Calculated properties

At the r2SCAN+rVV10 level, hexagonal Mn3Sn in #194 shows a density of states within about 0.2 eV of the Fermi level of 0.952 states/eV per atom, a spin polarisation near the Fermi level of -13.45 % and a largest spin moment on one atom of 2.798 μB. In experiments on it, the ordered moment is 3 μB (for Mn, by neutron diffraction). At the PBE level, W5Mo3 in P2 (at 8 GPa) shows a density of states within about 0.2 eV of the Fermi level of 0.502 states/eV per atom. At the LDA level, hexagonal YGa2 in #191 (+3% uniaxial strain along [0001]) shows a density of states within about 0.2 eV of the Fermi level of 0.396 states/eV per atom, a mean Fermi velocity of 6.547 10⁵ m/s, an energy relative to the unstrained cell of 3.767 meV/atom and a uniaxial stress, positive in tension of 2.616 GPa. According to PBEsol, AlB2-type tungsten diboride has a density of states within about 0.2 eV of the Fermi level of 0.456 states/eV per atom.